Task: estimate the DFT (r2SCAN) result for Li2CrOCl5 (Cm).
Answer: lowest zone-centre optic mode frequency (negative when imaginary) 38.13 cm⁻¹

Q: What does r2SCAN+SOC give for In$_2$GaNSb$_2$ (P3m1, No. 156) ((11$\bar{2}$0)-plane biaxial strain: +1.5%)?
A: The average DOS within approximately ±0.2 eV of the Fermi level is 0.169 states/eV per atom, the E$_{strained}$ − E$_{unstrained}$ is 3.546 meV per atom and the mean biaxial stress (tension positive) is 1.431 GPa.

Task: estimate the PET-OMAD-S (machine-learned potential) result for ordered Sc$_{0.5}$Al$_{0.5}$N (R$\bar{3}$m, No. 166).
Answer: lowest zone-centre optic mode frequency (negative when imaginary) 211.9 cm⁻¹, orientation-averaged phonon thermal conductivity at 300 K 24.14 W/mK, in-plane (⊥ c) lattice thermal conductivity at 300 K 24.64 W/mK, lattice contribution to the c-axis thermal conductivity at 300 K 23.15 W/mK and isotopically pure lattice thermal conductivity κ$_{pure}$ at 300 K, averaged over x, y and z 24.15 W/mK

Task: estimate the DFT-PBEsol result for Al$_2$BAs$_3$ (I$\bar{4}$m2, No. 119) ((001)-plane biaxial strain: +1.5%) (remark: without LO-TO splitting).
Answer: maximum zone-center phonon frequency (no LO-TO splitting) 570 cm⁻¹

Task: estimate the DFT (r2SCAN) result for K$_2$Au$_2$Se$_3$S (Amm2, No. 38) (using the Rb$_2$Au$_2$Se$_3$S cell parameters) (remark: without LO-TO splitting).
Answer: maximum zone-center phonon frequency (no LO-TO splitting) 305 cm⁻¹

Task: estimate the hybrid DFT (HSE06) result for MnZn12 (Im-3) (remark: doubtful).
Answer: cell volume per atom 16 Å3/atom

Task: estimate the vdW-DF3-opt2 result for α-CO (remark: without LO-TO splitting).
Answer: maximum zone-center phonon frequency (no LO-TO splitting) 2116 cm⁻¹
As measured, CO (P213) has a highest zone-centre phonon of 2139 cm⁻¹ (Raman scattering).

Q: What does GFN1-xTB (tight binding) give for ordered In$_{0.5}$Ga$_{0.5}$P (R3m, No. 160)?
A: The cell volume per atom is 24 Å3/atom.

Task: estimate the hybrid DFT (HSE06) result for AgTl4AlSe8 (P-42m).
Answer: calculated band gap E$_g$ 0.7 eV

Q: What does DFT-PBEsol give for Ca$_2$SnSe$_4$ (Pbam, No. 55)?
A: The Voigt–Reuss–Hill shear modulus is 25.09 GPa, the aggregate Young's modulus Y (VRH) is 64.43 GPa, the ω$_{max}$(Γ) of the simulation cell is 231.7 cm⁻¹, the Voigt-Reuss-Hill Poisson ratio ν$_{VRH}$ is 0.284, the polycrystalline P-wave velocity is 4.165 km s⁻¹ and the S-wave velocity of the polycrystalline material is 2.287 km s⁻¹.

Task: estimate the hybrid DFT (HSE06) result for Cu$_4$Al (C2/m, No. 12).
Answer: average DOS within approximately ±0.2 eV of the Fermi level 0.229 states/eV per atom

Q: What does DFT-PBEsol give for Cd1 H6 Na1 Sc1 (P-6) (remark: without LO-TO splitting)?
A: The maximum zone-center phonon frequency (no LO-TO splitting) is 1345 cm⁻¹.